Calculated properties

According to DFT (r2SCAN), CoPt2NiAl4 (I4mm) (+2% biaxial strain in the (001) plane) has a magnetic moment of 0.18 μB per atom.
At the DFT-PBE level, a 2D sheet of HfVSe₂Te₂ (-2% uniaxial strain along a shortest lattice vector) shows a magnetic moment of 0.24 μB per atom.
According to revPBE, NiFe (Pm3̄m) has a magnetic moment of 1.76 μB per atom. In the lab, NiFe (alloy, Fm-3m) shows a saturation moment per atom of 1.64 μB (magnetic induction).
According to r2SCAN+D3(BJ)-ATM, GdZnTl (P63/mmc) has a magnetic moment of 2.50 μB per atom.
At the DFT (r2SCAN) level, Fe₄Ta₂O₉ (P3̄c1) shows a magnetic moment of 1.07 μB per atom.
At the DFT (LDA) level, MoReTe₄ (P6̄m2) shows a magnetic moment of 0.05 μB per atom.
According to vdW-DF-cx, Mn₃AgN (P4̄m2) has a magnetic moment of 0.00 μB per atom.
At the DFT (LDA) level, L12 Fe₃Pt shows a magnetic moment of 1.89 μB per atom. In experiments on it, the saturation moment per atom is 2.2 μB (Cu3Au (L1_2) type, ordered, extrapolated to 0 K, magnetization).